Calculated properties

| Formula | Space group | Case | Method | Remark | Result | observed |
|---|---|---|---|---|---|---|
| In2AlAsSb2 | Imm2, no. 44 | -1.5% isotropic strain within the (001) plane | DFT (LDA) | without LO-TO splitting | highest optical phonon frequency at Γ 329 cm-1 | - |
| GeSiN2O | Cm | -0.5% biaxial strain in the (001) plane | DFT-PBEsol | doubtful | direction-averaged hole mass mh (harmonic mean) 3.247 m₀ | - |
| stannite-type Cu2ZnSnSe4 | - | - | MACE-MPA-0 (machine-learned potential) | - | cell volume per atom 23.9 Å³ per atom | volume = 22.93 Å³/atom (diffraction) |
| Cd7S5Se2 | I-4m2, no. 119 | - | PBE+D3 | - | cell volume per atom 26.5 Å³ per atom | - |
| Sn2SiGeO8 | Pmmm, no. 47 | - | PBEsol+D3 | doubtful: it includes the strain energy of another functional's geometry | heat of formation -1.97 eV atom⁻¹ | - |
| KNaGeF6 | F-43m, no. 216 | - | DFT-PBEsol | - | cell volume per atom 15.1 Å³ per atom | - |
| MnBr2 | - | freestanding sheet | PET-OMat-S (machine-learned potential) | - | lowest zone-center optical phonon frequency (negative if imaginary) 77.21 cm-1 | - |
| Cd10SSe9 | Cm, no. 8 | - | Stillinger-Weber (force field) | - | bulk modulus B0 54 GPa | - |
| chalcopyrite ZnSiAs2 | I-42d | - | DFT-PBEsol | without LO-TO splitting | highest optical phonon frequency at Γ 390 cm-1 | - |
| Mg4GeSiO8 | P3m1, no. 156 | - | DFT-PBE | without LO-TO splitting | highest optical phonon frequency at Γ 910 cm-1 | - |
| cuprite-type Ag2O | - | +1.5% uniaxial deformation along [110], cell otherwise fixed | DFT-PBEsol | - | strain energy 0.801 meV/atom; tension-positive uniaxial stress 1.250 GPa | - |
| In4NPSb2 | R3m, no. 160 | - | DFT-PBEsol | - | cell volume per atom 26.9 Å³ per atom | - |